CoLaBa2O6 in Fm-3m, no. 225, +2% isotropic strain within the (001) plane | PET-OMat-S (machine-learned potential) | atomic volume: 15.4 A^3/atom
L12 Pd3V, ε_[001] = +1.5%, uniaxial | BEEF-vdW | atomic volume: 15.2 A^3/atom [lab value: unstrained Pd3V (I4/mmm): volume 14.34 Å³/atom (diffraction)]
V2MgO4 in R3m, no. 160 | PET-OMat-S (machine-learned potential) (remark: not the ground state) | atomic volume: 11.2 A^3/atom [lab value: V2MgO4 (Fd-3m): volume 10.66 Å³/atom (diffraction)]
Ru4Zr2NbGe2Si2 in Immm, no. 71 | r2SCAN meta-GGA | atomic volume: 15.7 A^3/atom
Al6NiRu5 in Cmmm, no. 65 | PET-OMat-S (machine-learned potential) | atomic volume: 13.3 A^3/atom
Co2Ca3O6 in R-3c, no. 167 | DFT (PBEsol) | atomic volume: 10.9 A^3/atom
Ni2TiHfSi2 in R3m, no. 160, -1.5% isotropic strain within the (0001) plane | DFT (PBEsol) | atomic volume: 14.5 A^3/atom
ordered Si0.5Ge0.5 in P4322, no. 95 | rMS-RPBEl | atomic volume: 21.6 A^3/atom